Calculated properties

SrTiSiO<sub>5</sub> [#15] | HSE06+D3 | V/N 11.8 Å³/atom
HfNbONS<sub>2</sub> [#160] | r2SCAN+rVV10 | V/N 15.8 Å³/atom
TbPd2As2 [I4/mmm] | DFT-r2SCAN | V/N 18.4 Å³/atom
W<sub>2</sub>RuB<sub>12</sub> [#71] | SCAN | V/N 8.4 Å³/atom
As2O5 [Pnma] | DFT-HSE06 | V/N 11.5 Å³/atom [experiment: As2O5 (P212121): volume = 12.07 Å³/atom (diffraction)]
LiPtSb [#194] | DFT-r2SCAN | V/N 17.7 Å³/atom
Sc<sub>4</sub>Pt<sub>3</sub>AuHg<sub>4</sub> [#99] | DFT-r2SCAN | V/N 18.7 Å³/atom
thallium bismuth telluride (TlBiTe<sub>2</sub>) [#166] | r2SCAN+rVV10 | V/N 34.7 Å³/atom
RbBaTiTaO6 [Cmc21] | DFT-r2SCAN | V/N 13.7 Å³/atom
KTl<sub>6</sub>In<sub>7</sub>S<sub>14</sub> [#148] | DFT-r2SCAN | V/N 24.2 Å³/atom
Sc<sub>2</sub>O [#227] | DFT-PBEsol | V/N 15.1 Å³/atom
Rh3SbS6 [R3] | DFT-r2SCAN | V/N 18.2 Å³/atom
PbSi<sub>2</sub>Se<sub>2</sub> [#164] | r2SCAN+rVV10 | V/N 25.7 Å³/atom
MgAl<sub>2</sub>SiN<sub>4</sub> [#121] | DFT-HSE06 | V/N 10.5 Å³/atom
Cu<sub>2</sub>GeO<sub>3</sub> [#36] | DFT-HSE06 | V/N 20.2 Å³/atom
TiW18O38 [C2] | r2SCAN+U | V/N 11.6 Å³/atom